According to PET-OMAD-S (machine-learned potential), CoAl (cobalt aluminide) (space group R-3m) has a mean atomic volume of 11 Å³/atom.
At the DFT-r2SCAN level, wurtzite aluminum nitride (+1.5% biaxial strain in the (0001) plane) shows a harmonic mean of the directional hole effective masses of 0.670 m₀, an E(ε) − E(0) of 6.694 meV/atom and an average in-plane stress (tensile positive) of 6.987 GPa.
According to PET-OMAD-S (machine-learned potential), B20 cobalt monosilicide (space group P213) (at 1.5 GPa) has an isotropic shear modulus μ (Hill approximation) of 122.6 GPa, an E_VRH of 312.8 GPa, an elastic tensor component C11 of 391.7 GPa, an elastic tensor component C12 of 153.5 GPa, an elastic tensor component C44 of 125.0 GPa and a polycrystalline Poisson's ratio ν (Hill average) of 0.276. Experimentally, CoSi (P213) at ambient pressure has a C11 of 354.3 GPa (single crystal, 6.5 K, sound velocities), a C12 of 131.3 GPa (single crystal, 300 K) and a C44 of 115.9 GPa (single crystal, 300 K).
According to WC, YLiSe2 (space group R-3m) has an average electron effective mass of 0.40 m₀.
At the DFT-PBEsol level, Ca2ZnN2 (space group I4/mmm) (+0.8% biaxial strain in the (001) plane) shows an a-axis lattice constant of 3.578 Å, a lattice parameter c of 12.43 Å, a theoretical density of 3.623 g/cm^3, a nearest-neighbor distance averaged over all atoms of 2.039 Å, a shortest Zn nearest-neighbour distance of 1.823 Å and a maximum first-shell bond length around zinc of 1.823 Å. Measurements on unstrained Ca2ZnN2 (I4/mmm) find a = 3.583, c = 12.658 Å.
At the DFT-PBEsol level, carobbiite (potassium fluoride) shows an a-axis lattice constant of 5.292 Å, a theoretical density of 2.603 g/cm^3, a nearest-neighbor distance averaged over all atoms of 2.646 Å, a shortest K nearest-neighbour distance of 2.646 Å and a maximum first-shell bond length around potassium of 2.646 Å. As measured, it has a = 5.34 Å (rock-salt, powder X-ray diffraction) and a density of 2.524 g/cm³ (carobbiite, calculated from X-ray cell).
According to PET-OMat-S+D3(BJ) (machine-learned potential), GaInScN3 (space group P3m1) has an E_f of -0.7 eV per atom.
According to DFT-PBE, hexagonal diamond Si (space group P63/mmc) (+0.5% uniaxial strain along [11-20]) has a calculated bandgap energy of 0.4 eV. Measurements on unstrained Si (4-layer polytype, P63/mmc) find a band gap of 1.2 eV (optical transmission).